Computed values

According to PET-OMat-S (machine-learned potential), LaF3 (space group Pnma) (-1% uniaxial strain along [100]) (remark: without LO-TO splitting) has a highest zone-center phonon frequency of 436 cm-1. According to PBE0, tetragonal ordered Ge₀.₁Si₀.₉ (space group I4̄m2, No. 119) has a calculated band gap of 1.73 eV. When AgZr2 (I4/mmm) is measured, the volume is 21.08 Å³/atom (diffraction). According to GGA-PBEsol, tetragonal AgZr₂ (space group I4/mmm, No. 139) has a volume of 20.6 Å³/atom. When WN (P-6m2) is measured, the formation enthalpy is -24.5 kJ/mol (δ, WC-type, 298 K). At the PW91 level, delta-WN (space group P6̄m2, No. 187) shows a formation energy of -0.13 eV/atom. According to GGA-PBE, L12 Ag₃In ([001] axis strained uniaxially by +2%) (remark: doubtful: the k-mesh, or the interpolation on it, may be too coarse; without LO-TO splitting) has a highest zone-center phonon frequency of 142 cm-1. At the r²SCAN level, cubic Sr₂ZrTiO₆ (space group Fm3̄m, No. 225) (-2% isotropic strain within the (111) plane) shows a mean electron effective mass of 0.60 m_e. According to MACE-MPA-0 (machine-learned potential), tetragonal InGaS₃ (space group I4/mcm, No. 140) has a lowest optical phonon at the zone centre (negative if imaginary) of -195.6 cm⁻¹. According to WC, monoclinic LiCo₂GaO₄ (space group C2/m, No. 12) (+1% isotropic strain within the (001) plane) (remark: doubtful) has a density of states within about 0.2 eV of the Fermi level of 0.080 states/eV per atom. At the LDA (VWN) level, TiVN2 (space group Pmm2) (+1% biaxial strain in the (010) plane) shows a density of states within about 0.2 eV of the Fermi level of 0.808 states/eV per atom and a mean Fermi velocity of 2.077 10⁵ m/s. At the DFT-LDA level, rhombohedral Mg₂PCl (space group R3m, No. 160) (remark: doubtful: it relaxed to a cell whose proportions differ from the given one's by over 8%) shows a volume of 23.8 Å³/atom. At the GGA-PBEsol level, rhombohedral WCo₂Ni₂Si₇ (space group R3m, No. 160) (+0.5% isotropic strain within the (0001) plane) shows a lattice constant a of 3.792 Å, a lattice constant c of 38.10 Å, a density of 6.463 g/cm³, a mean distance to the nearest neighbour of 2.315 Å, a shortest distance from W to its first shell of neighbours of 2.338 Å and a longest distance from W to its first shell of neighbours of 2.736 Å. At the GGA-PBE level, FeCuIr4Se8 (space group F-43m) (remark: not the ground state) shows a lattice constant a of 10.45 Å, a density of 8.838 g/cm³, a mean distance to the nearest neighbour of 2.465 Å, a shortest distance from Se to its first shell of neighbours of 2.443 Å and a longest distance from Se to its first shell of neighbours of 2.522 Å.